Computed values

| compound | space group | case | functional | remark | result | measured |
|---|---|---|---|---|---|---|
| Al7Mg | R-3m | gold atom occupying a magnesium lattice site, 1 in 4 | PBEsol | - | a-axis lattice constant 2.864 angstrom; c-axis lattice parameter 55.99 angstrom; average distance from the dopant site to its 12 nearest neighbors 2.898 angstrom; ΔV_atom/V_atom -1.823 % | - |
| monoclinic AlGaO3 (001) | C2/m | 22.0 Å film | HSE06@PBE | - | electron affinity χ 4.66 eV | - |
| Hf2SSe2Te | Cm | 2D sheet, 1 layer | rev-vdW-DF2 | doubtful: differences from other cells or methods may come from unequal k-meshes, smearings or other settings | N(E) within ~0.2 eV of EF 0.103 states/eV per atom | - |
| MnS2 | Pa-3 | neutral missing manganese atom, 24-atom cell | SCAN | - | N(E) within ~0.4 eV of EF 0.294 states/eV per atom; spin polarisation in the vicinity of the Fermi level -98.88 %; total magnetic moment per cell 8.999 Bohr magnetons; largest single-site spin moment (m_max) 1.471 Bohr magnetons | - |
| NbTaPdSe6 | Cm | 2D sheet, 2 layers | rVV10 | - | workfunction 5.27 eV | - |
| monoclinic TaInO4 (010) | - | 11.6 Å film | optB86b-vdW | doubtful: it includes the strain energy of another functional's geometry | surface energy 1.03 J m-2 | - |
| Sb2Te3 | Immm | - | PBEsol | - | V/N 30.6 Å³ per atom | Sb2Te3 (R-3m): volume 31.97 Å³/atom (302 K, diffraction) |
| h-MgO (11-20) | P63/mmc | 8.8 Å film | r2SCAN+D3(BJ) | - | electron affinity χ 1.94 eV | MgO (Fm-3m): electron affinity 1 eV |